When FePtNi6 (Fm-3m) is calculated with EAM (force field), the longitudinal sound speed in the polycrystalline material is 5.084 km s⁻¹, the polycrystalline transverse sound velocity is 2.544 km s⁻¹ and the θ_D from elastic constants is 381.2 K. When CuNi2S4 (Fd-3m) is calculated with SevenNet-0 (machine-learned potential), the longitudinal sound speed in the polycrystalline material is 5.651 km s⁻¹, the polycrystalline transverse sound velocity is 2.549 km s⁻¹ and the θ_D from elastic constants is 343.1 K. We ran PBE on CoSi2 (cobalt disilicide) (I4/mmm) and found that its longitudinal sound speed in the polycrystalline material is 7.143 km s⁻¹, its polycrystalline transverse sound velocity is 3.741 km s⁻¹ and its θ_D from elastic constants is 543.7 K. As measured, CoSi2 (Fm-3m) has a Debye temperature of 520 K (calorimetric, low-temperature specific heat). We ran PET-OMAD-S (machine-learned potential) on bcc elemental barium and found that its longitudinal sound speed in the polycrystalline material is 1.910 km s⁻¹, its polycrystalline transverse sound velocity is 1.170 km s⁻¹ and its θ_D from elastic constants is 99.20 K. Experimentally, Ba (Im-3m) has a longitudinal speed of sound of 2.16 km/s, a transverse speed of sound of 1.28 km/s and a Debye temperature of 110 K (compiled low-temperature limit). We ran MACE-MPA-0 (machine-learned potential) on face-centered cubic Pm and found that its longitudinal sound speed in the polycrystalline material is 2.969 km s⁻¹, its polycrystalline transverse sound velocity is 1.762 km s⁻¹ and its θ_D from elastic constants is 178.3 K. When NbNiAl2 (Fm-3m) is calculated with MACE-MPA-0 (machine-learned potential), the longitudinal sound speed in the polycrystalline material is 5.704 km s⁻¹, the polycrystalline transverse sound velocity is 2.501 km s⁻¹ and the θ_D from elastic constants is 348.1 K. We ran PET-OMat-S (machine-learned potential) on MgNiCo4O8 (F-43m) and found that its longitudinal sound speed in the polycrystalline material is 7.005 km s⁻¹, its polycrystalline transverse sound velocity is 3.257 km s⁻¹ and its θ_D from elastic constants is 513.6 K. We ran rigid-ion Morse (force field) on Ni4O8SiTi (F-43m) and found that its longitudinal sound speed in the polycrystalline material is 7.578 km s⁻¹, its polycrystalline transverse sound velocity is 4.129 km s⁻¹ and its θ_D from elastic constants is 635.2 K. We ran MACE-MPA-0 (machine-learned potential) on ScZr3 (Pm-3m) and found that its longitudinal sound speed in the polycrystalline material is 4.475 km s⁻¹, its polycrystalline transverse sound velocity is 2.361 km s⁻¹ and its θ_D from elastic constants is 275.8 K. When rock-salt stannous selenide (Fm-3m) is calculated with PBE, the longitudinal sound speed in the polycrystalline material is 3.865 km s⁻¹, the polycrystalline transverse sound velocity is 2.242 km s⁻¹ and the θ_D from elastic constants is 244.8 K. When SnSe (Pnma) is measured, the longitudinal speed of sound is 2730 m/s, or 2.73 km/s (ultrasonic pulse echo), the transverse speed of sound is 1250 m/s (ultrasonic pulse echo) and the Debye temperature is 189 K (polycrystal, calorimetric, T^3 term of the low-temperature heat capacity). When RuGe (Pm-3m) is calculated with LDA, the longitudinal sound speed in the polycrystalline material is 5.776 km s⁻¹, the polycrystalline transverse sound velocity is 2.782 km s⁻¹ and the θ_D from elastic constants is 393.8 K. We ran PBE on Cu2O (Pn-3m) (remark: doubtful) and found that its longitudinal sound speed in the polycrystalline material is 4.420 km s⁻¹, its polycrystalline transverse sound velocity is 1.109 km s⁻¹ and its θ_D from elastic constants is 159.5 K. As measured, it has a longitudinal speed of sound of 4.5 km/s (single crystal) and a Debye temperature of 182 K (298 K, from Debye-Waller factor, using heavy-atom mass only, X-ray diffraction). When half-Heusler yttrium platinum bismuth is calculated with BLYP, the longitudinal sound speed in the polycrystalline material is 3.515 km s⁻¹, the polycrystalline transverse sound velocity is 1.859 km s⁻¹ and the θ_D from elastic constants is 206.7 K. Measurements on it find a Debye temperature of 222 K (single crystal, calorimetric, relaxation calorimetry). We ran LDA on antiperovskite BPbSc3 and found that its longitudinal sound speed in the polycrystalline material is 5.545 km s⁻¹, its polycrystalline transverse sound velocity is 3.487 km s⁻¹ and its θ_D from elastic constants is 427.6 K. We ran PET-OMat-S (machine-learned potential) on IrMoSi (F-43m) and found that its longitudinal sound speed in the polycrystalline material is 5.439 km s⁻¹, its polycrystalline transverse sound velocity is 2.485 km s⁻¹ and its θ_D from elastic constants is 326.1 K. When GdTl3 (Pm-3m) is calculated with PET-OMat-S (machine-learned potential), the longitudinal sound speed in the polycrystalline material is 2.549 km s⁻¹, the polycrystalline transverse sound velocity is 1.380 km s⁻¹ and the θ_D from elastic constants is 151.2 K. We ran PET-OMat-S (machine-learned potential) on Au3Mg (Pm-3m) and found that its longitudinal sound speed in the polycrystalline material is 3.089 km s⁻¹, its polycrystalline transverse sound velocity is 1.168 km s⁻¹ and its θ_D from elastic constants is 151.1 K. When cubic strontium tin oxide (Pm-3m) is calculated with PET-OMat-S (machine-learned potential), the longitudinal sound speed in the polycrystalline material is 6.514 km s⁻¹, the polycrystalline transverse sound velocity is 3.777 km s⁻¹ and the θ_D from elastic constants is 518.9 K. When NiAs-type AlAs (P63/mmc) is calculated with PBEsol, the longitudinal sound speed in the polycrystalline material is 5.493 km s⁻¹, the polycrystalline transverse sound velocity is 2.842 km s⁻¹ and the θ_D from elastic constants is 360.9 K. In experiments on AlAs (F-43m), the longitudinal speed of sound is 5.7 km/s (approximate, derived from GaAs/AlAs superlattice line frequencies with elastic model, along growth axis, Raman folded acoustic phonons) and the Debye temperature is 416 K (single crystal). We ran PET-MAD-S 1.6 (machine-learned potential) on B2 MoTa (lattice fixed to that of WMo) and found that its longitudinal sound speed in the polycrystalline material is 4.740 km s⁻¹, its polycrystalline transverse sound velocity is 2.403 km s⁻¹ and its θ_D from elastic constants is 318.8 K. We ran PBEsol on beta-HgS (F-43m) (on the lattice of CdS) and found that its longitudinal sound speed in the polycrystalline material is 3.386 km s⁻¹, its polycrystalline transverse sound velocity is 1.282 km s⁻¹ and its θ_D from elastic constants is 148.8 K. In experiments on unstrained HgS (cinnabar, P3121), the longitudinal speed of sound is 2.4 km/s and the transverse speed of sound is 1.27 km/s. In experiments on unstrained HgS (phase not stated), the Debye temperature is 152 K (calorimetric, extrapolated to 0 K). We ran MACE-MPA-0 (machine-learned potential) on spinel Co2FeS4 and found that its longitudinal sound speed in the polycrystalline material is 6.891 km s⁻¹, its polycrystalline transverse sound velocity is 3.582 km s⁻¹ and its θ_D from elastic constants is 491.5 K. When GaBi (gallium bismide) (F-43m) (lattice fixed to that of GaSb) is calculated with PET-MAD-S 1.6 (machine-learned potential), the longitudinal sound speed in the polycrystalline material is 3.510 km s⁻¹, the polycrystalline transverse sound velocity is 1.747 km s⁻¹ and the θ_D from elastic constants is 190.1 K. We ran CHGNet 0.3.0 (machine-learned potential) on fluorite-type AuGa2 and found that its longitudinal sound speed in the polycrystalline material is 2.851 km s⁻¹, its polycrystalline transverse sound velocity is 0.639 km s⁻¹ and its θ_D from elastic constants is 80.11 K. Experimentally, AuGa2 (Fm-3m) has a Debye temperature of 140 K (from 197Au recoil-free fraction, Mössbauer recoil-free fraction). When NbO2 (niobium(IV) oxide) (Pa-3) is calculated with SevenNet-l3i5 (machine-learned potential), the longitudinal sound speed in the polycrystalline material is 7.020 km s⁻¹, the polycrystalline transverse sound velocity is 3.084 km s⁻¹ and the θ_D from elastic constants is 463.4 K. As measured, NbO2 (low-temperature phase (distorted rutile), I41/a) has a Debye temperature of 596 K (from elastic constants). As measured, NbO2 (tetragonal, I41/a) has a longitudinal speed of sound of 7.832 km/s (296 K, Hill average from single-crystal constants, ultrasonic pulse) and a transverse speed of sound of 4.041 km/s (296 K, Hill average from single-crystal constants, ultrasonic pulse). We ran SevenNet-l3i5 (machine-learned potential) on face-centered cubic cobalt metal and found that its longitudinal sound speed in the polycrystalline material is 4.529 km s⁻¹, its polycrystalline transverse sound velocity is 2.654 km s⁻¹ and its θ_D from elastic constants is 394.6 K. When Co (Fm-3m) is measured, the Debye temperature is 410 K (cubic). When Co (P63/mmc) is measured, the longitudinal speed of sound is 5.827 km/s (298 K) and the transverse speed of sound is 3.04 km/s. When AgS (F-43m) is calculated with PET-MAD-S 1.6 (machine-learned potential), the longitudinal sound speed in the polycrystalline material is 3.891 km s⁻¹, the polycrystalline transverse sound velocity is 1.161 km s⁻¹ and the θ_D from elastic constants is 139.4 K. We ran SevenNet-0 (machine-learned potential) on L12 titanium trialuminide and found that its longitudinal sound speed in the polycrystalline material is 5.675 km s⁻¹, its polycrystalline transverse sound velocity is 1.717 km s⁻¹ and its θ_D from elastic constants is 232.3 K. Measurements on TiAl3 (I4/mmm) find a Debye temperature of 681 K (single crystal, 295 K, from elastic constants, ultrasonic velocities). When fcc copper is calculated with PBEsol (remark: doubtful), the longitudinal sound speed in the polycrystalline material is 5.316 km s⁻¹, the polycrystalline transverse sound velocity is 2.565 km s⁻¹ and the θ_D from elastic constants is 382.9 K. When Cu (Fm-3m) is measured, the longitudinal speed of sound is 5 km/s (298 K), the transverse speed of sound is 2270 m/s, or 2.27 km/s (298 K, rolled) and the Debye temperature is 343 K (calorimetric, low temperature). We ran SevenNet-0 (machine-learned potential) on fcc aluminium and found that its longitudinal sound speed in the polycrystalline material is 6.366 km s⁻¹, its polycrystalline transverse sound velocity is 2.857 km s⁻¹ and its θ_D from elastic constants is 377.2 K. When it is measured, the longitudinal speed of sound is 6.42 km/s (298 K), the transverse speed of sound is 3.13 km/s (polycrystal, commercial purity foil, ultrasonic velocity) and the Debye temperature is 394 K (fcc, mean value). When rock-salt titanium(III) nitride (Fm-3m) is calculated with GFN1-xTB (tight binding), the longitudinal sound speed in the polycrystalline material is 8.187 km s⁻¹, the polycrystalline transverse sound velocity is 4.300 km s⁻¹ and the θ_D from elastic constants is 684.1 K. Measurements on it find a longitudinal speed of sound of 9.4 km/s (Brillouin scattering), a transverse speed of sound of 5.72 km/s (Brillouin scattering) and a Debye temperature of 636 K (rock-salt (B1)). We ran MACE-MPA-0 (machine-learned potential) on ordered ZnTe0.25Se0.75 (P-43m) and found that its longitudinal sound speed in the polycrystalline material is 4.047 km s⁻¹, its polycrystalline transverse sound velocity is 2.144 km s⁻¹ and its θ_D from elastic constants is 243.2 K.